First-principles data

## FeNi5 (space group P-3m1)
vdW-DF-C09 results
density of states within about 0.2 eV of the Fermi energy: 1.400 states/eV per atom
spin polarization near the Fermi level: -73.83 %
largest local magnetic moment (spin contribution): 2.473 μB

## ZrTaSiGe (space group Pmm2), -1% biaxial strain in the (010) plane
PBEsol results
density of states within about 0.2 eV of the Fermi energy: 0.432 states/eV per atom
strain energy: 2.085 meV per atom
mean in-plane stress (negative in compression): -1.819 GPa

## Na₂Zn₂O₃ (space group P4₃2₁2), -1% biaxial strain in the (100) plane
r2SCAN results
directional harmonic mean hole mass ⟨1/m_h*⟩⁻¹: 1.055 m₀
strain energy: 0.818 meV per atom
mean in-plane stress (negative in compression): -1.337 GPa

## MnGa2As3O12 (space group C2)
PBE+U results
volume: 15.1 Å³/atom

## Zr₂CSn MAX phase, +0.75% biaxial strain in the (0001) plane
SevenNet-0 (machine-learned potential) results
volume: 18.4 Å³/atom

## ScAlGa2O6 (space group Cm)
MACE-MPA-0 (machine-learned potential) results
remark: without LO-TO splitting
highest phonon wavenumber at q = 0 (without LO–TO splitting): 727 cm^-1

## BaTiO₃ (space group Amm2), +2% uniaxial strain along [010]
PBEsol results
directional harmonic mean hole mass ⟨1/m_h*⟩⁻¹: 1.216 m₀
strain energy: 3.026 meV per atom
uniaxial tensile stress (negative in compression): 3.973 GPa

## HfTi₂C₂N (space group P3̄m1)
TPSS results
density of states within about 0.2 eV of the Fermi energy: 0.236 states/eV per atom

## Ba₂OTe (space group R3̄m), +0.75% biaxial strain in the (11-20) plane
PBE results
c lattice constant: 22.66 Å
D_calc: 5.546 g/cc
mean nearest-neighbour distance: 3.027 Å
shortest Te–neighbor distance in the first coordination shell: 3.390 Å
longest Te–X distance (X = first-shell neighbor): 3.413 Å
(112̄0) out-of-plane strain: -1.095 %

## NbZrCN (space group P4/mmm)
PET-OMat-S (machine-learned potential) results
volume: 11.8 Å³/atom

## BaPbAl₄Te₈ (space group P422), +3% biaxial strain in the (001) plane, other dimensions held
PBE results
calculated minimum direct band gap: 1.704 eV

## Fe2Co3Ni3 (space group P4mm)
MACE-MPA-0 (machine-learned potential) results
volume: 11.2 Å³/atom

## TiSnNbSe6 (space group Cm)
PBE+D3(BJ) results
density of states within about 0.2 eV of the Fermi energy: 0.341 states/eV per atom

## YNi2Si2 (space group I4/mmm)
PET-OMat-S (machine-learned potential) results
volume: 14.9 Å³/atom
experimental value: volume 14.97 Å³/atom (diffraction)

## TlPbCl₂Br (space group Pmma)
PBEsol results
calculated bandgap energy: 1.95 eV

## Si3Ge5 (space group P-43m), +1% biaxial strain in the (001) plane, other dimensions held
LDA results
strain energy: 2.523 meV per atom
mean in-plane stress (negative in compression): 1.882 GPa

## TiO₂ (space group P3₁21), -1% uniaxial strain along [0001]
PBE results
calculated bandgap energy: 3.37 eV
experimental value: unstrained TiO2 (phase not stated): band gap 2.9 eV

## NaBiSe₂ (space group R3̄m)
PBE results
D_calc: 5.859 g/cc
mean nearest-neighbour distance: 3.001 Å
lattice parameter a: 4.232 Å
c lattice constant: 21.37 Å
⟨d⟩ from the Na site to its 6 NNs: 3.072 Å
experimental value: NaBiSe2 (NaCl type, disordered cations, Fm-3m): density 6.4 g/cm³ (powder, pycnometer)

## Pd₃PtGe₂Sn₂ (space group Pm)
SevenNet-l3i5 (machine-learned potential) results
volume: 18.4 Å³/atom

## GaScBN₃ (space group P3m1)
LDA results
directional harmonic mean hole mass ⟨1/m_h*⟩⁻¹: 0.708 m₀

## Ge7Si5 (space group P3m1), +3% biaxial strain in the (10-10) plane
r2SCAN results
strain energy: 21.94 meV per atom
mean in-plane stress (negative in compression): 5.248 GPa

## In2GaSb3 (space group I-4m2), +1% biaxial strain in the (001) plane
PET-OMat-S (machine-learned potential) results
strain energy: 1.042 meV per atom
mean in-plane stress (negative in compression): 0.486 GPa

## CuNbO3 (space group R-3c), at 6 GPa
PET-OMAD-S (machine-learned potential) results
volume: 10.6 Å³/atom
experimental value: CuNbO3 (C2/m) at ambient pressure: volume 13.54 Å³/atom (diffraction)

## quartz (SiO₂) (space group P3₂21), +3% biaxial strain in the (0001) plane, other dimensions held
PBE results
remark: doubtful
mean in-plane stress (negative in compression): 2.733 GPa